HSE06@PBE predicts that an isolated sheet of InS (-1.5% in-plane uniaxial strain perpendicular to the shortest lattice vector) has a theoretical min. direct gap of 2.589 eV.

HSE06 gives ScPb2BiO6 in Fm-3m a theoretical min. direct gap of 3.244 eV.

B3LYP predicts that MoSeTe in P6̄m2, No. 187 (biaxial ε_∥ = -2%, (0001) plane) has a theoretical min. direct gap of 1.599 eV.

HSE06 predicts that Pb8SSe7 in Pmmm has a theoretical min. direct gap of 0.836 eV.

HSE06 gives Ta3VO10 in Pm a theoretical min. direct gap of 3.122 eV.

GW (G0W0 from PBE) gives Sn₃S₂Se₄ in R3, No. 146 a theoretical min. direct gap of 1.375 eV.

HSE06@PBE gives Sb₂SSeI₂ in Pmn2₁, No. 31 (shear strain of +1.8% between the [100] and [001] directions) a theoretical min. direct gap of 2.139 eV.

RPBE gives Mg₃Hg₃S₄Se₂ in Cm, No. 8 a theoretical min. direct gap of 0.798 eV.

HSE06@PBE predicts that LaPb₂NbO₆ in Amm2, No. 38 (biaxial ε_∥ = +1.5%, (001) plane) has a theoretical min. direct gap of 4.369 eV.

PBE+D3 gives NaGe3P3 in Pmc21 (-3% biaxial strain in the (001) plane, other dimensions held) a theoretical min. direct gap of 1.643 eV.

HSE06 predicts that SrBaHf₂O₆ in Cmmm, No. 65 (lattice parameters set to SrBaTi₂O₆ values) has a theoretical min. direct gap of 5.398 eV.

PBE0@PBE gives SnGeF8 in C2/m (+1% uniaxial strain along [010]) a theoretical min. direct gap of 6.714 eV.

PBE+D3 predicts that In₈Te₃Se₃S₂ in Pm, No. 6 has a theoretical min. direct gap of 0.323 eV.

As measured, Al1.5Ga0.5O3 (alloy, R-3c) has a band gap of 7.88 eV (film, XPS energy-loss onset). PW91 gives ordered Al₁.₅Ga₀.₅O₃ in R3, No. 146 a theoretical min. direct gap of 4.683 eV.

HSE06@PBE predicts that ordered Mg₀.₅Hg₀.₅F₂ in Cmmm, No. 65 (biaxial ε_∥ = +1.6%, (100) plane) has a theoretical min. direct gap of 4.354 eV.

PBE0@PBE predicts that InAlSe2 in Cm (+2% uniaxial strain along [100]) has a theoretical min. direct gap of 2.225 eV.

PBEsol gives GeSi3 in Pmm2 (at 3 GPa) a theoretical min. direct gap of 0.438 eV.

HSE06@PBE predicts that In₃Ga₂AlP₆ in Cm, No. 8 (biaxial ε_∥ = +1.5%, (001) plane) has a theoretical min. direct gap of 1.804 eV.

PBE0@PBE gives ordered W₀.₇₅Mo₀.₂₅Se₂ in Pmm2, No. 25 (biaxial ε_∥ = +3%, (010) plane) a theoretical min. direct gap of 2.238 eV.

PBE predicts that YAlN₂ in P4̄m2, No. 115 has a theoretical min. direct gap of 2.262 eV.

RPBE predicts that GaScN2 in P3m1 (on the lattice of GaAlN2) has a theoretical min. direct gap of 3.206 eV.

PBE0@PBE gives a sheet of WMoTe4 (-2% biaxial strain in its plane) a theoretical min. direct gap of 2.377 eV.

PBEsol gives an isolated sheet of ZnCl₂ (lattice parameters set to NiCl₂ values) a theoretical min. direct gap of 4.725 eV.

HSE06@PBE gives Mg₂Zn₂S₃Se in P3m1, No. 156 a theoretical min. direct gap of 2.766 eV.

PBE0 gives pre-perovskite PbTiO₃ a theoretical min. direct gap of 4.414 eV.

GW (G0W0 from PBE) gives ZrCoBi in F-43m (-1.5% uniaxial strain along [110]) a theoretical min. direct gap of 1.876 eV.

HSE06@PBE gives SnGe2SiO8 in Pm a theoretical min. direct gap of 3.613 eV.

HSE06 gives HfSnO₄ in Cmmm, No. 65 (biaxial ε_∥ = +2%, (001) plane) a theoretical min. direct gap of 3.665 eV.

Measurements on unstrained SiC (3C, F-43m) find a smallest direct gap of 6.0 eV (298 K). PBE0@PBE predicts that 4H-SiC in P6₃mc, No. 186 (uniaxial strain ∥ [11̄00]: +0.8%) has a theoretical min. direct gap of 5.040 eV.

HSE06@PBE predicts that ZnSiO₃ in C2/m, No. 12 has a theoretical min. direct gap of 4.379 eV.

PBE0@PBE predicts that ordered Hf₀.₂₅Zr₀.₇₅O₂ in P4̄m2, No. 115 ((100) plane strained biaxially by +2.25%, remaining dimensions unchanged) has a theoretical min. direct gap of 6.793 eV.

GFN1-xTB (tight binding) predicts that ordered Sn₀.₂Si₀.₈C in R3m, No. 160 (biaxial ε_∥ = +1%, (0001) plane) has a theoretical min. direct gap of 2.653 eV.